half-Heusler ZrCoSb by r2SCAN+D4 -> shear modulus (isotropic average) 87.8 GPa, E_iso 220 GPa, isotropic Poisson ratio ν 0.253, elastic stiffness c11 299 GPa, elastic stiffness c12 73.8 GPa, elastic stiffness c13 73.8 GPa; vs observed: Young's modulus 201 GPa
C15 ZrCr2 (Fd-3m) by rev-vdW-DF2 -> shear modulus (isotropic average) 52.8 GPa, E_iso 145 GPa, isotropic Poisson ratio ν 0.371, elastic stiffness c11 252 GPa, elastic stiffness c12 154 GPa, elastic stiffness c13 154 GPa
rhodochrosite (MnCO3) (R-3c) by BEEF-vdW -> shear modulus (isotropic average) 40.6 GPa, E_iso 106 GPa, isotropic Poisson ratio ν 0.305, elastic stiffness c11 181 GPa, elastic stiffness c12 75.8 GPa, elastic stiffness c13 56.3 GPa; vs observed: C11 224 GPa (Brillouin scattering), C12 93 GPa (Brillouin scattering), C13 76 GPa (Brillouin scattering)
V2GeC (P6_3/mmc) by r²SCAN -> shear modulus (isotropic average) 108 GPa, E_iso 273 GPa, isotropic Poisson ratio ν 0.268, elastic stiffness c11 301 GPa, elastic stiffness c12 132 GPa, elastic stiffness c13 148 GPa